First-principles data

Compound	Space group	Case	observed	Method	Remark	Result
(010) CrMoAs₂ surface	Pmc2₁, no. 26	6.2 Å film	-	LDA	doubtful: it includes the strain energy of another functional's geometry	surface energy 2.52 J/m²
NbRhNi	Amm2	Ti substituting for Nb (next to 2 Nb, 4 Ni and 6 Rh), 25% Ti	-	r2SCAN	-	density of states within about 0.4 eV of the Fermi level 0.654 states/eV per atom
LiMgCl2Br	P21/m	-	-	SG4	-	formation energy -1.70 eV per atom
Ca₂Mg₂Cu	-	(11-20) film, about 8 Å thick (on the ordered crystal's own axes), with Ba for the outermost Ca	-	PBEsol	-	work function 2.75 eV
SiS2	P21/c	In substituting for Si, 25% In	-	LDA	-	net spin moment of the cell 1 μB; largest spin moment on one atom 0.237 μB
(112̄0) TiIrGe surface	P6̄m2, no. 187	4.2 Å film	bulk TiIrGe (Pnma): band gap = 0 eV (a metal, no gap)	r2SCAN	-	calculated band gap 0.00 eV
(101̄1) Mg₈LaSb₆ surface	R3̄, no. 148	13.3 Å film	-	r2SCAN	-	mean distance to the nearest neighbour 2.895 Å; distance between the film's outermost nuclei 12.06 Å; shortest distance between two atoms 2.809 Å
Au4In2Sb	P21/m	neutral Au vacancy (7-fold site), 28-atom cell, from the pure elements	-	HSE06	doubtful: it includes the strain energy of another functional's geometry	formation energy 0.63 eV